DFT results

When Mg2Co3Ga in R-3m, No. 166 is calculated with LDA (VWN), the magnetic moment is 0.57 μB/atom.
We ran HSEsol on SmIr2Sn2 in I4/mmm and found that its magnetic moment is 1.21 μB/atom.
When Cu2MnSiSe4 in I-42m, No. 121 (biaxial ε_∥ = -0.8%, (001) plane) is calculated with r2SCAN, the magnetic moment is 0.62 μB/atom.
When CoSnO3 in R-3 is calculated with PBEsol+SOC, the magnetic moment is 0.60 μB/atom.
We ran r2SCANh on CrTiSi3C5 in P3m1, No. 156 (biaxial ε_∥ = -0.5%, (0001) plane) and found that its magnetic moment is 0.20 μB/atom.
When MnAl in Pm-3m, No. 221 is calculated with optB88-vdW+SOC, the magnetic moment is 0.96 μB/atom.
When SrMn2As2 in P-3m1, No. 164 is calculated with PBEsol (remark: not the ground state), the magnetic moment is 0.93 μB/atom.
When Sr4Mn4SnGe3 in I4mm, No. 107 is calculated with r2SCAN (remark: not the ground state), the magnetic moment is 1.49 μB/atom.
When RbNiH in Cmcm is calculated with r2SCAN+rVV10, the magnetic moment is 0.03 μB/atom.
We ran r2SCAN on Sc2Mn3RuSi4 in C222, No. 21 and found that its magnetic moment is 0.82 μB/atom.
We ran r2SCAN+SOC on WVTiC3 in P-6 and found that its magnetic moment is 0.36 μB/atom.
When In2CuO4 in P4/ncc (on the lattice of Bi2CuO4) is calculated with PBEsol, the magnetic moment is 0.14 μB/atom.
We ran r2SCAN on Zr2Ta2CoIrSi4 in C222 and found that its magnetic moment is 0.20 μB/atom.
We ran HSE06 on RuAg4 in R-3m, No. 166 and found that its magnetic moment is 0.29 μB/atom.
We ran HSE06 on VWSe2Te2 in P3m1, No. 156 and found that its magnetic moment is 0.17 μB/atom.
When Mn2CSb in P63/mmc, No. 194 (keeping the Nb2CSb lattice) is calculated with LDA, the magnetic moment is 1.16 μB/atom.
We ran LAK on Sr2FeWO6 in Fm-3m, No. 225 and found that its magnetic moment is 0.40 μB/atom.
We ran optB88-vdW on L10 MnNi in P4/mmm and found that its magnetic moment is 0.00 μB/atom.
We ran LDA on Rb2MnPbS4 in I-42m, No. 121 (remark: not the ground state) and found that its magnetic moment is 0.00 μB/atom.
We ran HSE06 on Mn2As in P4/nmm, No. 129 (ε = +3% along [100], all other strain components zero) and found that its magnetic moment is 2.96 μB/atom.
When MnCo2Al3 in Cmmm, No. 65 is calculated with HISS (remark: not the ground state), the magnetic moment is 0.00 μB/atom.
When Cr2AlGaS6 in Cm is calculated with optB88-vdW+U, the magnetic moment is 0.60 μB/atom.
When FeCo2NiB2 in Fmm2 is calculated with HISS, the magnetic moment is 1.01 μB/atom.
We ran PBEsol on Mn5Al3 in Im-3m, No. 229 and found that its magnetic moment is 0.95 μB/atom.
When Ni7Al in I4/mmm (-0.75% biaxial strain in the (100) plane) is calculated with r2SCAN, the magnetic moment is 0.47 μB/atom.
When CaMnSn in P4/nmm is calculated with optPBE-vdW, the magnetic moment is 0.00 μB/atom.
We ran BEEF-vdW on FeRuPt2 in P4/mmm and found that its magnetic moment is 1.02 μB/atom.
We ran rSCAN on CrCl3 in R-3c, No. 167 (keeping the MoCl3 lattice) and found that its magnetic moment is 0.00 μB/atom. Experimentally, unstrained CrCl3 (rhombohedral low-temperature phase, R-3) has a saturation moment per atom of 0.75 μB (in a saturating field, 2 K, magnetization).
We ran r2SCAN on TiAuZn in P4mm, No. 99 (remark: doubtful: two programs disagree under PBEsol) and found that its magnetic moment is 0.31 μB/atom.
We ran r2SCAN on TiCo5 in P-62m (remark: doubtful) and found that its magnetic moment is 1.03 μB/atom.
When CoAlGe in P4/nmm, No. 129 is calculated with OFR2, the magnetic moment is 0.17 μB/atom.
When Mo3Rh2Co in P-6m2, No. 187 (under an applied pressure of 4 GPa) is calculated with r2SCAN, the magnetic moment is 0.15 μB/atom.